Computed values

WC run on TiCrIrZn in F-43m, -2% uniaxial strain along [001] finished: orbital moment of the most magnetic element = 0.041 Bohr magnetons
HLE17 run on Na2AuGaF6 in C2/m, on the lattice of Ag2AuGaF6 finished: calculated direct band gap = 3.788 eV
DFT-PBEsol run on Al4AsSb3 in I-42m finished: B_0 = 58 GPa
DFT-PBEsol run on TiV2TaC4 in P2/m finished: V/N = 10 Å^3/atom
mBEEF run on ScAgSe2 in P-3m1, (10-10) in-plane biaxial strain of +1.5% finished: V/N = 23 Å^3/atom
DFT (LDA) run on HfRh2P2 in P-3m1 finished: DOS within ~0.2 eV of E_F = 0.496 states/eV per atom
MS-PBEl run on Zr2GePTe2 in P-4m2 finished: DOS within ~0.2 eV of E_F = 0.246 states/eV per atom
DFT (LDA) run on CoPt3 in P4/nmm, in the CoMn3 lattice (remark: doubtful) finished: highest spin moment of any atom = 0.657 Bohr magnetons; vs observed: unstrained CoPt3 (Cu3Au type, Pm-3m): ordered moment 1.64 μB (for Co, atomically ordered)
DFT-r2SCAN run on MgZn5S4Se2 in P3m1, at 4 GPa finished: calculated direct band gap = 2.408 eV
rev-vdW-DF2 run on Ta4AlGe in I422 finished: DOS within ~0.2 eV of E_F = 0.608 states/eV per atom
DFT-r2SCAN run on V2MoGe2 in P4/mbm finished: DOS within ~0.2 eV of E_F = 0.808 states/eV per atom, Hill shear modulus = 95.70 GPa, isotropic Young's modulus in the Voigt–Reuss–Hill (VRH) scheme = 246.2 GPa, stiffness matrix element C11 = 322.4 GPa, stiffness matrix element C12 = 179.8 GPa, stiffness matrix element C13 = 123.0 GPa
MACE-MPA-0 (machine-learned potential) run on BaLaNSe in Pca21 finished: V/N = 30 Å^3/atom
HSE06+D3 run on C10H10O4S2 in P-1, at 6 GPa finished: V/N = 8 Å^3/atom; vs observed: C10H10O4S2 (P-1) at ambient pressure: volume 10.29 Å³/atom (296 K, diffraction)
GW (G0W0@PBE) run on elemental phosphorus in I4/mmm finished: DOS within ~0.2 eV of E_F = 0.604 states/eV per atom
DFT-r2SCAN run on Ge5C7 in Cm, (001) in-plane biaxial strain of -2.4% finished: a-axis length = 10.19 Å, cell parameter along the b axis = 2.929 Å, unit-cell edge length c = 9.426 Å, mass density = 5.704 g/cm^3, ⟨d_NN⟩ = 1.761 Å, shortest C–neighbor distance in the first coordination shell = 1.570 Å
EAM (force field) run on Pd3PtNi6 in Cm, Cm-type order, 41% pairs of dissimilar atoms finished: polycrystalline shear wave velocity = 2.046 km s⁻¹, Debye temperature derived from elastic moduli = 295.9 K